Computed values

SevenNet-0 (machine-learned potential) gives Ni6In2N [Fm-3m] a volume of 12.2 Å³ per atom. When PaCl4 (I41/amd) is measured, the volume is 26.25 Å³/atom (diffraction). MACE-MPA-0 (machine-learned potential) gives tetragonal PaCl4 [I4_1/amd] a volume of 27.7 Å³ per atom. PBEsol+DMFT gives triclinic CuTa2O6 [P-1] (remark: not the ground state) a largest lasting moment of a d shell in the paramagnet of 0.877 μB and a largest instantaneous moment of a d shell of 0.953 μB. PBEsol+D3 predicts that a sheet of monoclinic LuInI6 [C2] (1L nanosheet) has a hole mass (harmonic mean over directions) of 0.513 m_e.